Task: estimate the DFT-r2SCAN result for AuAg3C4N4S4 [Pm].
Answer: highest Γ-point phonon frequency of the simulation cell 2188 cm⁻¹

Task: estimate the rigid-ion Morse (force field) result for tetragonal SrTiO3 [I4/mcm] (+3.6% shear strain between [110] and [001]) (remark: doubtful).
Answer: strain energy Es 6.164 meV atom⁻¹ and shear stress σs 4.548 GPa

Task: estimate the EAM (force field) result for MoPdNi4 [F-43m].
Answer: G_VRH 65.68 GPa, E_VRH 173.4 GPa, C11 233.8 GPa, C12 124.2 GPa, C44 74.16 GPa and Poisson's ratio νH in the Hill approximation 0.320

In experiments on TaC (Fm-3m), the volume is 11.04 Å³/atom (diffraction).
Task: estimate the TM result for TaC [P-62m].
Answer: mean atomic volume 12.0 Å³/atom

Q: What does DFT-PBEsol give for Ga2CuLaCd [I-4m2]?
A: The lowest optical-branch frequency at the BZ center (negative for an imaginary mode) is 58.14 cm⁻¹, the phonon-limited basal-plane resistivity at 300 K is 16.87 μΩ cm, the ρc (phonon-limited, 300 K) is 12.20 μΩ cm, the electron-phonon coupling parameter is 0.354 and the electron mean free path at 300 K is 10.08 nm.

Q: What does DFT-r2SCAN give for Ca6La3SrK2 [I4mm]?
A: The mean atomic volume is 47.4 Å³/atom.

Q: What does DFT-HSE06 give for SnCoFe2 [F-43m] (remark: doubtful: the run may have ended in a false, metastable or unconverged electronic or spin state)?
A: The lowest optical-branch frequency at the BZ center (negative for an imaginary mode) is -154.7 cm⁻¹.

Q: What does DFT-r2SCAN give for ordered HfS0.5Se1.5 [P-1] (remark: doubtful: it includes the strain energy of another functional's geometry)?
A: The E_form is -1.62 eV atom⁻¹.